How well do first-principles methods describe MgCuAs (P4/nmm)?

Lattice constant a
- experiment: 3.95 Å (Cu2Sb type)
- experiment: 3.96 Å (Cu2Sb type)
- experiment: 3.961 Å (diffraction)
- calculated, DFT-PBE: 4.01 Å
- calculated, DFT (r2SCAN): 3.961 Å
- calculated, DFT-PBEsol: 3.958 Å

Lattice constant c
- experiment: 6.22 Å (Cu2Sb type)
- experiment: 6.23 Å (Cu2Sb type)
- experiment: 6.225 Å (C38)
- experiment: 6.238 Å (diffraction)
- calculated, DFT-PBEsol: 6.245 Å
- calculated, DFT (r2SCAN): 6.269 Å
- calculated, DFT-PBE: 6.32 Å

Volume
- experiment: 16.31 Å³/atom (diffraction)
- calculated, HSEsol: 16.15 Å³/atom
- calculated, r2SCAN+rVV10: 16.22 Å³/atom
- calculated, SevenNet-l3i5 (machine-learned potential): 16.8 Å³/atom
- calculated, DFT (r2SCAN): 16.38 Å³/atom
- calculated, DFT-PBEsol: 16.31 Å³/atom
- calculated, MACE-MPA-0 (machine-learned potential): 16.72 Å³/atom
- calculated, DFT-PBE: 16.91 Å³/atom
- calculated, rMS-RPBEl: 16.63 Å³/atom
- calculated, PET-MAD-S 1.6 (machine-learned potential): 16.32 Å³/atom
- calculated, hybrid DFT (HSE06): 16.58 Å³/atom
- calculated, revTPSS: 16.75 Å³/atom